First-principles data

According to r2SCAN, PbB4O7 [Pmn2_1] has a cell volume per atom of 8.6 Å³/atom. Experiment gives it a volume of 8.58 Å³/atom (293 K, diffraction).
At the r2SCAN+rVV10 level, PdNb2Te6 [C2/m] shows a mean absorption cross section per unit volume of a small sphere in water at wavelengths from 700 to 1350 nm of 3.7 μm² per μm³ and a mean absorption cross section per unit volume of a small sphere in water at wavelengths from 400 to 700 nm of 11.8 μm² per μm³.
At the r2SCAN+rVV10 level, BaAcTe2F3 [P4mm] shows a minimum ħω_p over polarizations of 0.07 eV, a solar absorptance of a flat surface of 37 %, a −Re(ε)/Im(ε) at a wavelength of 633 nm of 5.74 and a 633 nm reflectivity of 68 %.
According to r2SCAN, of the electrons alone, at long wavelengths, Pb2ScF7 [Immm] has an index of refraction (n) of 1.839 and a birefringence of 0.027.
At the r2SCAN level, LiSbS2 [Fd-3m] shows a smallest principal value of the conduction-band effective mass tensor of 0.40 m_0, a heaviest principal electron mass of 0.40 m_0, a DOS effective mass of electrons mde of 2.50 m_0, a splitting between the lowest and next conduction bands at the conduction band minimum of 0.49 eV, a minimum energy separation to the next conduction band for states near the CBM of 0.00 eV and a lowest hole effective mass in any crystal direction of 1.18 m_0.
According to r2SCAN, for the best-conducting or the mean polarisation, BaBeSn3 [Pm-3m] has a first plasmon energy Ep (best-conducting or mean polarisation) of 12.15 eV.
According to r2SCAN, TbAlGeTe [P3m1] (remark: 4f moments left out) has a magnetic moment per atom of 0.00 μB per atom.
At the a calculation of effective masses (r2SCAN on HSE06+D3's structure, without spin-orbit coupling) level, Sc2Se2BrCl [Pmm2] (remark: or more) shows a maximum eigenvalue of the hole effective-mass tensor of 50 m_0.
According to PBEsol, HfAs [P6_3/mmc] has an e-ph-limited resistivity at room temperature, minimised over current direction of 25.23 μΩ·cm, a maximum-to-minimum directional resistivity ratio of 1.71, a phonon-limited electrical resistivity at 77 K from the Ziman formula of 6.61 μΩ·cm, a temperature coefficient of resistivity (TCR) due to electron-phonon scattering at room temperature of 0.35 % per K, a Drude relaxation time at room temperature of 8.4 fs and a plasma frequency (PBEsol) of 4.08 eV.
At the HSE06+D3 level, TlHS [Cmc21] shows a calculated energy gap of 1.76 eV.
At the r2SCAN+rVV10 level, Li5Hg3 [R-3m] shows a mass density of 7.78 g/cm^3, a decomposition energy (negative if stable) of 0 meV atom⁻¹, a cohesive energy per atom of 1.62 eV per atom and a DOS(EF) of 0.29 per eV per atom.
At the r2SCAN level, RbHg(NO2)3 [R3] shows a mass density of 4.31 g/cm^3, a decomposition energy (negative if stable) of 109 meV atom⁻¹ and a cohesive energy per atom of 3.50 eV per atom.
At the PBEsol level, Cu2CoRhO4 [C2/m] shows a calculated lowest direct bandgap of 0.63 eV.
According to anisotropic Eliashberg theory in PBEsol, CaZr3P4 [R-3m] has an anisotropic Eliashberg Tc of 0.6 K.
According to an independent-particle absorption spectrum (r2SCAN+rVV10, shifted to HSE06's gap), KBeB3C2 [P2_12_12_1] has an electronic contribution to the relative permittivity at the independent-particle level of 5.81, a Δn(ω→0) in the IPA of 0.162, a static refractive index in the independent-particle approximation of 2.41, a polarization anisotropy of the absorption onset of 0.86 eV and a calculated offset of the absorption edge above Eg of 0.87 eV.
At the r2SCAN+D4 level, ZrCl3 [P-1] shows a magnetic moment per atom of 0.00 μB per atom.
At the rev-vdW-DF2 level, Y2Se3Br [C2/m] shows a magnetic moment per atom of 0.00 μB per atom.
According to isotropic Eliashberg theory in PBEsol, LaAgSi [P-6m2] has a superconducting transition temperature from isotropic Eliashberg theory of 0.9 K.
At the r2SCAN+rVV10 level, LaOs2GeSi [P4/nmm] shows an E_form of -0.61 eV per atom.
According to r2SCAN+rVV10, Ba2Bi4GeS10 [P4_2/mbc] has an εs of 21.5.
According to r2SCAN, InO(OH) [Pmn2_1] has an ε∞ of 3.85, a lowest zone-center optical phonon frequency of 106 1/cm and a highest zone-centre vibrational frequency including the LO shift of 2744 1/cm.
According to HSE06, In5Cr3O12 [I2_13] has a max. atomic moment of 2.48 μ_B, a magnetic polarization J of 0.45 T and a ferromagnetic stabilization energy relative to the lowest competing magnetic order of 12 meV per magnetic atom.
According to r2SCAN, monoclinic CrS has a max. atomic moment of 3.31 μ_B, a magnetic polarization J of 0.00 T and a ferromagnetic stabilization energy relative to the lowest competing magnetic order of -104 meV per magnetic atom. Experiment gives it an ordered moment of 3.4 μB (for Cr, 77 K).
According to r2SCAN+rVV10, Sc2CI2 [R-3m] has a magnetic moment per atom of 0.00 μB per atom.